Simulation summary

r2SCAN predicts that DyPdCu4 in F-43m has a volume per atom of 14.3 A^3/atom.
Experiment gives NbTe2 (C2/m) a volume of 26.20 Å³/atom (diffraction). r2SCAN+rVV10 gives 2H-NbTe2 in P63/mmc a volume per atom of 27.4 A^3/atom.
LDA predicts that CoNi4Zn4Ge2 in Immm has a volume per atom of 11.9 A^3/atom.
r2SCAN+rVV10 gives LiNdCl4 in I41/a a volume per atom of 23.5 A^3/atom.
In experiments on Sr2Nb2O7 (Cmc21), the volume is 13.58 Å³/atom (diffraction). r2SCAN predicts that strontium pyroniobate in Cmcm (NSP calculation) has a volume per atom of 14.0 A^3/atom.
r2SCAN gives ZnSc5GaAl4O16 in C2/m a volume per atom of 10.5 A^3/atom.
r2SCAN predicts that Y7ZnS5 in Cmcm has a volume per atom of 22.7 A^3/atom.
r2SCAN+rVV10 predicts that ordered Mg0.25Zn0.75Te0.25S0.75 in P3m1 has a volume per atom of 22.3 A^3/atom.